First-principles data

DFT (r2SCAN) gives DyFeC2 in Amm2 a volume of 12.3 Å³ per atom.
DFT (r2SCAN) predicts that Zn8TeSe7 in F-43m has a volume of 23.4 Å³ per atom.
r²SCAN+rVV10 predicts that a random alloy of Sr0.762Ca2.238SnO in Pm-3m has a volume of 23.3 Å³ per atom.
DFT (r2SCAN) predicts that rock-salt HfN in Fm-3m has a volume of 11.6 Å³ per atom. Measurements on it find a volume of 11.53 Å³/atom (diffraction).